## rock-salt silver(I) bromide (#225), initial structure: rock salt
PET-OMAD-S (machine-learned potential) results
mean atomic volume: 22.9 Å³/atom
observed: volume = 24.04 Å³/atom (diffraction)

## monoclinic GeSi₂N₄ (#11), under uniaxial strain of -1% in the [010] direction
PET-OMat-S (machine-learned potential) results
mean atomic volume: 11.2 Å³/atom

## PbSrHfSnO6 (Pmmm)
MACE-MPA-0 (machine-learned potential) results
mean atomic volume: 14.1 Å³/atom

## monoclinic CuInW₂O₈ (#15), -2.4% (100) biaxial strain
DFT (PBEsol) results
mean atomic volume: 11.3 Å³/atom
observed: unstrained CuInW2O8 (C2/c): volume = 11.68 Å³/atom (diffraction)

## hexagonal lithium iron(III) oxide (#186), +1.5% (0001) biaxial strain
DFT (PBE) results
remark: not the ground state
mean atomic volume: 9.6 Å³/atom

## orthorhombic ordered Ta₀.₅Nb₀.₅P (#25), -0.5% (010) biaxial strain
DFT (PBEsol) results
mean atomic volume: 15.4 Å³/atom

## MgAl2HfO6 (R32)
DFT (PBE) results
mean atomic volume: 9.6 Å³/atom

## orthorhombic MgSnH₃ (#63), P = 6 GPa
SevenNet-l3i5 (machine-learned potential) results
remark: doubtful: it relaxed to a cell whose proportions differ from the given one's by over 8%
mean atomic volume: 10.8 Å³/atom

## rhombohedral Hf₄Zr₃N₇ (#166), under uniaxial strain of -1% in the [0001] direction
MACE-MPA-0 (machine-learned potential) results
mean atomic volume: 11.9 Å³/atom

## tetragonal Sr₅Si₃ (#140), +1.5% (001) biaxial strain
DFT (r2SCAN) results
mean atomic volume: 32.9 Å³/atom
observed: unstrained Sr5Si3 (I4/mcm): volume = 32.17 Å³/atom (298 K, diffraction)

## rhombohedral Al₂NP (#160), +1.2% (0001) biaxial strain
DFT (PBEsol) results
mean atomic volume: 15.2 Å³/atom

## tetragonal hafnia (#137)
DFT (LDA) results
mean atomic volume: 10.6 Å³/atom
observed: HfO2 (P21/c): volume = 11.53 Å³/atom (diffraction)

## PbSnSSe (Amm2), -1% uniaxial strain along [100]
rev-vdW-DF2 results
mean atomic volume: 26.4 Å³/atom

## trigonal MgZn₄CdO₆ (#156), -0.8% (0001) biaxial strain
PET-OMAD-S+D3(BJ) (machine-learned potential) results
mean atomic volume: 12.1 Å³/atom

## cubic Sn₃Sb₄ (#220), P = 20 GPa
DFT (PBEsol) results
mean atomic volume: 22.1 Å³/atom

## monoclinic Co₄B₃ (#15), +1.5% (100) biaxial strain
MACE-MPA-0 (machine-learned potential) results
mean atomic volume: 8.5 Å³/atom

## cubic ScPb2TaO6 (Fm-3m)
DFT (PBE) results
mean atomic volume: 13.8 Å³/atom

## TiCuSb (P63/mmc)
DFT (PBEsol) results
mean atomic volume: 16.3 Å³/atom

## tetragonal nickel(II) selenide (#131)
DFT (r2SCAN) results
mean atomic volume: 18.5 Å³/atom
observed: NiSe (P63/mmc): volume = 15.55 Å³/atom (diffraction)

## hexagonal TaNbCo₃Ga (#187)
PET-OMat-S (machine-learned potential) results
mean atomic volume: 13.3 Å³/atom

## rhombohedral BaNb₂P₂O₁₁ (#166)
DFT (PBE) results
mean atomic volume: 15.2 Å³/atom

## tetragonal RbLaSn₂S₆ (#123)
WC results
mean atomic volume: 25.3 Å³/atom

## monoclinic ScSbSeTe₂ (#11), -3% (001) biaxial strain
PET-OMAD-S+D3(BJ) (machine-learned potential) results
mean atomic volume: 26.2 Å³/atom

## rhombohedral SrSc₂NbO₆ (#155)
DFT (LDA) results
mean atomic volume: 12.1 Å³/atom